First-principles data

BaSr2ZrAl2O9 in P-3m1
functional: PBEsol
mean atomic volume: 12 A^3/atom

BiAlCa2O6 in I4/m, no. 87
functional: HSE06
enthalpy of formation: -2.3 eV per atom

TaTi2LuO8 in I-4m2, no. 119
functional: PBEsol
mean atomic volume: 12 A^3/atom

SrCa2LaRu in P4/mmm
functional: HISS
mean atomic volume: 37 A^3/atom

Pb2Cd2S3Te in Cm, +0.8% uniaxial strain along [010]
functional: PBE0
calculated direct band gap: 2.389 eV

SrCu4P2 in R-3m
functional: TM
enthalpy of formation: -0.4 eV per atom

Ti3N4 in C2/m, no. 12
functional: LDA
bulk modulus K: 240 GPa
expt.: Ti3N4 (I-43d): bulk modulus 290 GPa (X-ray P-V equation of state in a diamond anvil cell)

W2GeC in P63/mmc
functional: optB88-vdW
remark: without LO-TO splitting
top zone-centre optical mode: 616 1/cm

SnCdPb2Se4 in R3m, no. 160
functional: SCAN+rVV10
calculated direct band gap: 0.469 eV

RuMoTi in P4/nmm, no. 129
functional: HSE06
DOS near EF (about ±0.2 eV): 0.493 states/eV per atom

FeCo2PdN in P4/mmm, +3.38% shear strain between [110] and [001]
functional: HSE06
magnetic moment per atom: 1.4 μB/atom

Ti2TaSiC4 in P3m1, no. 156
functional: HSE06
elastic tensor component C33: 314.6 GPa
elastic tensor component C44: 47.88 GPa
νH: 0.339
longitudinal sound velocity vl (polycrystalline): 7.091 km s⁻¹
aggregate shear-wave velocity VS: 3.498 km s⁻¹
θD from elastic constants: 502.6 K